First-principles data

## ordered Ga0.75Al0.25As (Cm), ε_biax = -0.5% in the (001) plane
PBEsol results
lowest q = 0 optical phonon frequency ν_opt (minus sign if imaginary): 58.50 1/cm

## ordered ZrSe1.5S0.5, two-dimensional crystal, at the lattice parameters of Pt2Se3S
PBE results
CBM depth below vacuum: 5.26 eV

## ordered PbS0.4Se0.6 (R-3m), uniaxial strain ε = +0.5% along [11-20]
PBE results
remark: doubtful
direction-averaged hole mass m_h (harmonic mean): 0.138 m₀

## ReSSe (P-3m1), ε_biax = -2% in the (0001) plane
r2SCAN+rVV10 results
theoretical E_g: 0.00 eV
experiment: unstrained ReSSe (alloy, P-1): optical gap 1.39 eV (exciton peak in optical absorption)